Computed values

Crystal	Space group	System	Functional	Remark	Result	measured
CsLiZrF6	P312, trigonal	-	PBEsol	-	lowest optical phonon at the zone centre (negative if imaginary) 46.67 cm⁻¹; mean electronic relative permittivity 2.072; long-wavelength refractive index (mean over directions) 1.439; birefringence (extraordinary less ordinary index) -0.002	-
MgSe	P3m1	-	r2SCANh	-	calculated smallest direct gap 3.857 eV	MgSe (zinc blende, F-43m): band gap 4.05 eV (300 K)
BiSbSTeSe	Cm	+1% biaxial strain in the (100) plane	rVV10	without LO-TO splitting	highest zone-center phonon frequency 211 cm⁻¹	-
Zr3TiN2	Amm2	-	rSCAN	doubtful: it includes the strain energy of another functional's geometry	formation energy -1.41 eV per atom	-
MnFe2In3	P4/mmm, tetragonal	-	r²SCAN	-	net magnetic moment 1.50 μB per atom	-
HfNb5	C2/m, monoclinic	-	HLE17	-	density of states within about 0.2 eV of the Fermi level 1.521 states/eV per atom	-
Zn2Ge2P3As	C2	-	PBEsol	-	volume 20.3 Å³ per atom	-
SrAgZnSi2	I-4m2, tetragonal	-	SevenNet-l3i5 (machine-learned potential)	-	formation energy -0.32 eV per atom	-
ZnHgTi2O6	R3	+1.2% uniaxial strain along [0001]	PBEsol	-	static dielectric constant 30.9	-
ZrVPb	I4/mmm, tetragonal	-	PET-MAD-S 1.6 (machine-learned potential)	-	lowest optical phonon at the zone centre (negative if imaginary) 44.18 cm⁻¹	-
ordered Cd0.5Zn0.5Se0.25Te0.75	R3m, rhombohedral	-	LDA	-	hole mass (harmonic mean over directions) 0.186 m_e	-
Ti3Te5Se	R3, rhombohedral	-	BEEF-vdW	-	formation energy -0.74 eV per atom	-
AlCoCuNi	Pmmm, orthorhombic	-	PBEsol	-	bulk modulus 191 GPa	-
HfGe	Fm-3m, cubic	-	PBEsol	doubtful: two programs disagree under PBEsol	resistivity at 300 K 32.8 μΩ cm	HfGe (Pnma): resistivity 160 μΩ cm (polycrystal, 293 K, four-probe)
Sr2AlNbO6	I4/m	-	r²SCAN	doubtful	elastic constant C13 117.8 GPa; elastic constant C33 319.5 GPa; elastic constant C44 128.6 GPa; Poisson's ratio (Hill average) 0.239; longitudinal speed of sound in a polycrystal 7.869 km/s; transverse speed of sound in a polycrystal 4.606 km/s	-
Ag2HgSnS2Te2	Fmm2, orthorhombic	-	SOGGA	-	calculated band gap 0.00 eV	-